{"formula": "Hf2AlC MAX phase", "sg": "P63/mmc", "xc": "PET-MAD-S 1.6 (machine-learned potential)", "cell volume per atom [Å3/atom]": 16.3}
{"formula": "Pt5Ag", "sg": "P4/mmm", "case": "+1.6% biaxial strain in the (100) plane", "xc": "HSE06", "cell volume per atom [Å3/atom]": 15.7}
{"formula": "Xe", "sg": "P63/mmc", "xc": "LDA", "cell volume per atom [Å3/atom]": 49.3}
{"formula": "LaPdP", "sg": "P63/mmc", "xc": "WC", "cell volume per atom [Å3/atom]": 20.6}
{"formula": "SnHg4SeTe4", "sg": "I4/mmm", "xc": "PBEsol", "cell volume per atom [Å3/atom]": 26.9}
{"formula": "Pb5HgSeTe5", "sg": "P3m1", "xc": "PBEsol", "cell volume per atom [Å3/atom]": 31.5}
{"formula": "WRuCo", "sg": "P63/mmc", "xc": "r2SCAN-L", "cell volume per atom [Å3/atom]": 13.3}
{"formula": "Ir3AgCu2Al2", "sg": "Pmmm", "xc": "r2SCAN+rVV10", "cell volume per atom [Å3/atom]": 13.4}
{"formula": "Ni9AuSn2", "sg": "P4/mmm", "xc": "SevenNet-l3i5 (machine-learned potential)", "cell volume per atom [Å3/atom]": 12.8}
{"formula": "Cd3ZnS2Te2", "sg": "R3m", "case": "+0.5% biaxial strain in the (0001) plane", "xc": "Stillinger-Weber (force field)", "cell volume per atom [Å3/atom]": 28.0}
{"formula": "thortveitite-type In2Ge2O7", "case": "(100) plane strained biaxially by -2.4%", "measured": "unstrained In2Ge2O7 (C2/m): volume 12.73 Å³/atom (300 K, diffraction)", "xc": "HSE06", "cell volume per atom [Å3/atom]": 12.7}
{"formula": "CaPd4O8", "sg": "R-3m", "case": "-1.5% biaxial strain in the (0001) plane", "xc": "r2SCAN", "cell volume per atom [Å3/atom]": 14.0}
{"formula": "GeSi6C6Sn", "sg": "R3m", "xc": "r2SCAN", "cell volume per atom [Å3/atom]": 12.3}
{"formula": "Mg4Mo3WN8", "sg": "Imm2", "case": "(001) plane strained biaxially by -3%", "xc": "PBEsol", "cell volume per atom [Å3/atom]": 9.1}
{"formula": "CsNa2As", "sg": "R3m", "xc": "AM05", "cell volume per atom [Å3/atom]": 36.5}
{"formula": "PPbF7", "sg": "P-1", "xc": "rVV10", "cell volume per atom [Å3/atom]": 12.7}